ordered Mg0.5Hg0.5S (R3m, rhombohedral), under 3 GPa pressure
functional: GGA-PBEsol
lowest zone-centre optic mode frequency (negative when imaginary): 34.28 cm^-1
directionally averaged lattice thermal conductivity κL at 300 K: 2.098 W/mK
lattice thermal conductivity κ⊥ (normal to c) at 300 K: 2.717 W/mK
c-axis lattice thermal conductivity at 300 K: 0.860 W/mK
isotropic average of the lattice thermal conductivity tensor at 300 K in the absence of isotopic disorder: 2.116 W/mK

TaV2W3C3 (P3m1)
functional: PET-OMat-S (machine-learned potential)
lowest zone-centre optic mode frequency (negative when imaginary): 48.50 cm^-1

BaMgRh2N2 (P4/mmm, tetragonal)
functional: HSE
remark: without LO-TO splitting
highest-frequency Γ mode without LO–TO splitting: 864 cm^-1

ordered P2Se0.5S0.5 (P-1, triclinic)
functional: HSE06+D3(BJ)
ΔHf: -0.02 eV atom⁻¹

Rh2PdAl3 (P4/mmm, tetragonal)
functional: GGA-PBEsol
remark: without LO-TO splitting
highest-frequency Γ mode without LO–TO splitting: 376 cm^-1

La3LuS4 (Cmmm, orthorhombic)
functional: HSE
calculated bandgap: 0.00 eV

SrZrPt2 (P4/mmm, tetragonal)
functional: GGA-PBEsol
elastic constant C13: 61.46 GPa
elastic constant C33: 161.7 GPa
elastic constant C44: 31.28 GPa
polarization-averaged intraband plasma energy: 4.571 eV
bare in-plane plasma frequency ωp,ab: 4.971 eV
Drude plasma energy ħω_p along the c axis: 3.640 eV

InGa5P5Sb (P3m1, trigonal), (0001) in-plane biaxial strain of +1.2%
functional: GFN1-xTB (tight binding)
ΔE vs. the undeformed cell: 3.018 meV atom⁻¹
mean in-plane stress (negative in compression): 1.659 GPa

AgMg2InO4 (I-42m, tetragonal)
functional: r²SCAN
electron effective mass: 0.26 m_e

BeZn4Te5 (R3m, rhombohedral)
functional: GGA-PBEsol
mh* (harmonic average over directions): 0.221 m_e
Voigt–Reuss–Hill shear modulus: 26.10 GPa
Hill-averaged Young's modulus: 67.10 GPa
elastic constant C11: 90.87 GPa
elastic constant C12: 34.33 GPa

elemental nitrogen (C2221, orthorhombic)
functional: optB88-vdW
calculated Eg (direct): 7.227 eV
measured: N2 (Pa-3): optical gap 8.5 eV (film, 6 K, VUV absorption)

W6SiAs (Pm-3)
functional: r2SCAN-L
near-Fermi-level density of states (DOS, window half-width ≈ 0.2 eV): 0.503 states/eV per atom

MoSiGe (P3212, trigonal)
functional: MACE-MPA-0 (machine-learned potential)
Voigt–Reuss–Hill shear modulus: 125.5 GPa
Hill-averaged Young's modulus: 313.4 GPa
highest zone-center phonon frequency of the computed cell: 321.7 cm^-1
alloy formation enthalpy from the P6222 parent compounds MoSi2 and MoGe2: 31.07 meV atom⁻¹
VRH Poisson's ratio: 0.249
isotropic aggregate VP: 7.045 km/s

TiNiSi (P63mc, hexagonal)
functional: r²SCAN
ΔHf: -0.83 eV atom⁻¹

Nb2Ni2SiGe (Imma, orthorhombic)
functional: MACE-MPA-0 (machine-learned potential)
bulk modulus B: 194 GPa

K4H4TeSSe2 (Cm, monoclinic)
functional: HSE12s
electron effective mass: 0.37 m_e